Calculated properties

According to PBE0@PBE, W2ZnCdO8 [P2] (-1% biaxial strain in the (001) plane) has a computed minimum direct energy gap of 5.432 eV.
At the DFT (r2SCAN) level, Ta3Sr2NaO10 [P4/mmm] (on the lattice of NaCa2Ta3O10) shows a computed band gap of 2.60 eV.
At the r2SCAN+D3(BJ) level, ReNb2WS8 [Pmm2] (-2% biaxial strain in the (001) plane) shows a longest W bond length in the first coordination shell of 2.406 Å and a strain along the (001) plane normal of 0.595 %.
According to HSE06@PBE, LuYO3 [R-3c] has a computed band gap of 5.38 eV.
At the HSE06@PBE level, AlGa2N3 [P63mc] shows a computed minimum direct energy gap of 3.842 eV. Experimentally, AlGa2N3 (alloy, P63mc) has a band gap of 4.09 eV (film, photoluminescence peak).
At the DFT (LDA) level, CrGeTe3 [R-3] (on the lattice of CrSiTe3) shows a highest spin magnetic moment among all atomic sites of 2.796 Bohr magnetons. As measured, unstrained CrGeTe3 (layered van der Waals crystal, ferromagnetic, R-3) has an ordered moment of 3 μB (single crystal, for Cr, 10 K, magnetization).
At the DFT (r2SCAN) level, HfGe3O8 [Amm2] (remark: doubtful: it includes the strain energy of another functional's geometry) shows a heat of formation of -2.13 eV atom⁻¹.
At the PET-OMat-S (machine-learned potential) level, SnSiO4 [Cmmm] (+1% uniaxial strain along [001]) shows a volume per atom of 10.3 Å^3/atom.